compound & space group & system & observed & theory & calculated E$_{gap}$ [eV] \\
\hline
PbHOBr & P63mc & - & - & HSEsol+SOC & 3.25 \\
tetragonal TaMo$_{7}$ & I4/mmm & - & - & r2SCAN & 0.00 \\
PdCuIn2 & Fm-3m & - & - & HSE06 & 0.00 \\
orthorhombic TiNiGe & Pnma & - & - & vdW-DF-cx & 0.00 \\
cotunnite (PbCl2) & Pnma & at 8 GPa & PbCl2 (Pnma): band gap 4.86 eV (probably a direct gap, at an unstated temperature, from optical spectra, on microcrystals embedded in NaCl) & LDA (VWN) & 3.34 \\
cubic HfPdAgGa & F-43m & at the lattice parameters of HfPdCuGa & - & HSE06 & 0.00 \\
tetragonal Na$_{2}$CsNbO$_{4}$ & I-42m & at the lattice parameters of Na$_{2}$TlNbO$_{4}$ & - & HSE06 & 5.64 \\
monoclinic MgCd$_{2}$ZnSO$_{3}$ & Pm & - & - & r2SCAN+rVV10 & 0.88 \\
InGa3N4 & Amm2 & -1% biaxial strain in the (001) plane & InGa3N4 (alloy, P63mc): band gap 2.55 eV (film, 105 nm, 295 K, optical transmission) & WC & 0.79 \\
Ra2SrCaBr8 & C2/m & - & - & HSE06 & 5.09 \\
tetragonal Fr$_{2}$NbSeCl$_{5}$ & I4mm & uniaxial strain ε = +1.5% along [001] & - & PBEsol & 1.57 \\
AgMgVSO3 & P1 & - & - & r2SCANh & 2.87 \\